Computed values

We ran PET-OMat-S (machine-learned potential) on Ga2Al2AsBi3 (P3m1) and found that its bulk modulus is 39 GPa.
We ran PET-OMat-S (machine-learned potential) on In3AlP2As2 (R3m) and found that its lowest optical phonon at the zone centre (negative if imaginary) is 38.95 cm⁻¹.
We ran PET-OMAD-S+D3(BJ) (machine-learned potential) on HfTeH2 (R-3m) and found that its bulk modulus is 50 GPa.
We ran DFT-PBEsol on Rh4Bi4Se3S (R3) (+1.6% strain along the [11-20] axis, no transverse cell relaxation) (remark: without LO-TO splitting) and found that its top optical phonon is 283 cm⁻¹.
When Sn2AsS (R-3m) (uniaxial strain ∥ [11-20]: -3.6%) is calculated with DFT-r2SCAN (remark: doubtful), the energy relative to the unstrained cell is 5.182 meV/atom.
When Nb2NiSi2 (P4/mbm) is calculated with DFT-HSE06, the calculated band gap is 0.0 eV.
We ran DFT-PBEsol on MgNi2AsP (Fmm2) and found that its volume is 14 Å³ per atom.
When TeO2 (Fdd2) is calculated with vdW-DF3-opt2, the calculated band gap is 3.2 eV. In experiments on TeO2 (P41212), the band gap is 3.58 eV (powder, 295 K, diffuse reflectance).
When CaN2Cl2 (C2/m) is calculated with optB86b-vdW, the mean electron mass is 2.26 electron masses.
We ran DFT-PBEsol on HfTiRh6 (P4/mmm) and found that its elastic constant C33 is 364.1 GPa, its elastic constant C44 is 176.3 GPa, its Poisson's ratio (Hill average) is 0.278, its longitudinal speed of sound in a polycrystal is 5.904 km/s, its transverse speed of sound in a polycrystal is 3.276 km/s and its elastic Debye temperature is 448.0 K.
We ran DFT-r2SCAN on Ti3Ni2PdGe3 (Amm2) and found that its energy of formation is -0.7 eV per atom.
We ran HSEsol+SOC on Hf2Pd3Ag (P4mm) and found that its density of states within about 0.2 eV of the Fermi level is 0.258 states/eV per atom.